First-principles data

compound	space group	system	lab value	theory	remark	result
brannerite-type MgV2O6	-	-	-	r2SCAN	-	electronic permittivity by r2SCAN 4.69
Zr3Pd4	R-3	-	-	r2SCAN	-	magnetic moment 0.00 μB/atom
fourfold-coordinated vacancy adjacent to Nb and Sr in HfO2 at Δμ(O) = −1.8 eV	-	-	-	VASP (PBEsol, Makov-Payne)	-	depth of the first electron 1.60 eV; optical depth of the first electron 2.56 eV; correlation energy U 0.502 eV
Ge with 50% Si, doped with 10^17.9 cm⁻³ Ga, grown at 750 °C	-	-	-	VASP (PBEsol with hybrid band edges)	-	log10 of the holes per cm³ 17.80; supersaturation -0.739 eV
PrPt4B	P6/mmm	-	-	r2SCAN	-	density 15.56 g/cm³; energy above competing phases 5 meV/atom; states at Fermi level 0.30 per eV per atom
SrSi2O5	Pmn21	-	-	r2SCAN	-	magnetic moment 0.00 μB/atom
Li4In2O5	Cmmm	-	-	the study of doping limits (r²SCAN, against HSE06's band edges)	-	n-type doping limit below the conduction-band bottom 0.51 eV; p-type doping limit above the valence-band top 0.78 eV
Ni2In2Ga	P-3m1	-	-	r2SCAN	-	magnetic moment 0.00 μB/atom
LaCrSe3	Pnma	-	-	r²SCAN+rVV10	-	magnetic moment 0.00 μB/atom
KAcTe2	Fm-3m	-	-	r²SCAN+rVV10	-	magnetic moment 0.00 μB/atom
SiH3(NHMe), 250 °C	-	-	-	our DFT code (PBE-D3)	-	saddle energy on oxide 0.23 eV; reaction energy on oxide -0.52 eV; log10 of the exposure that coats the hole, in Pa·s 3.89
ordered K0.5Li1.5O	P-3m1	-	-	r²SCAN+rVV10	-	magnetic moment 0.00 μB/atom
⅓ CH3 + ⅓ H + ⅓ OLi on diamond (111)	-	-	-	VASP (HSE06)	-	electron affinity -2.90 eV
BiTh2N2	I4/mmm	-	volume 22.62 Å³/atom (diffraction)	r2SCAN	-	volume 23.4 Å³/atom
Ba3Sc4O9	R-3	-	-	r2SCAN	-	density 5.30 g/cm³; energy above competing phases -15 meV/atom; cohesive energy 6.51 eV/atom
Heusler YbPd2Pb	-	(110) face	-	r²SCAN+rVV10	-	surface energy 1.10 J/m2
Na3InV2O8	C2/m	-	-	HSE06	-	calculated band gap 4.89 eV
BiPO4	Pbcn	-	BiPO4 (monoclinic, P21/c): formation enthalpy -1173 kJ/mol	r2SCAN	-	formation energy -2.06 eV/atom
ThSnBr6	R-3	-	-	r²SCAN+rVV10	-	volume 34.9 Å³/atom
Ca3Ni5In	Imma	(010) face, non-spin-polarized	-	r2SCAN	-	surface energy 1.01 J/m2
crystal of BAs grown at anion share 0.5 and a temperature of 900 °C, with beryllium doping of 10^18.75 per cm³	-	-	-	our DFT code (r²SCAN)	an upper limit	log10 of the compensating charge per cm³ 12
ZrAsSe	P4/nmm	-	-	r²SCAN+rVV10	-	formation energy -1.23 eV/atom
Ta2Be	I4/mcm	(101) surface	-	r2SCAN	-	work function 4.05 eV
BiThO	P4/nmm	non-spin-polarized	-	r2SCAN	-	formation energy -2.28 eV/atom